DFT results

Compound  Space group  System  measured  Functional  Remark  Volume [Å3/atom]
BaNiS2  P4/nmm  -1% uniaxial strain along [110]  unstrained BaNiS2 (P4/nmm): volume = 21.82 Å³/atom (diffraction)  vdW-DF2  -  23.6
TaLuS2  P-6m2  -  -  DFT-PBE  -  21.1
rock-salt scandium nitride  -  -  volume = 10.94 Å³/atom (diffraction)  PET-OMAD-S (machine-learned potential)  -  11.1
AlVC2  P3m1  -  -  PET-OMat-S (machine-learned potential)  -  10.7
ordered ZnSe0.5Te0.5  R3m  under uniaxial strain of +2% in the [0001] direction  -  DFT-PBEsol  -  25.4
GaBNP  P3m1  -  -  rev-vdW-DF2  -  13.3
titanium monosulfide  P4/nmm  -  TiS (R-3m): volume = 14.86 Å³/atom (diffraction)  PET-OMat-S (machine-learned potential)  doubtful: it relaxed to a cell whose proportions differ from the given one's by over 8%  16.0
hexagonal germanium dioxide  -  -  volume = 13.53 Å³/atom (diffraction)  DFT-PBEsol  -  13.6
YSc4GaN6  P4mm  -  -  PET-MAD-S 1.6 (machine-learned potential)  -  11.7
ordered Hf0.5Ti0.5O2  P-4m2  -  -  DFT-r2SCAN  -  10.4
rutile hafnium oxide  -  -  HfO2 (P21/c): volume = 11.53 Å³/atom (diffraction)  DFT-PBEsol  -  12.5
ScInN2  R-3m  +1.5% biaxial strain in the (0001) plane  -  AM05  -  12.2
ordered NbW0.75Mo0.25  Pm  -1.5% biaxial strain parallel to (001)  -  PET-MAD-S 1.6 (machine-learned potential)  -  16.7
lanthanum yttrium oxide  P3m1  -  -  DFT-PBE  -  15.3
tetragonal lead titanate  P4mm  -  volume = 12.63 Å³/atom (diffraction)  TPSS  -  12.5
ordered In0.25Sc0.25Al0.5N  P-42m  -  -  PET-OMat-S (machine-learned potential)  -  12.8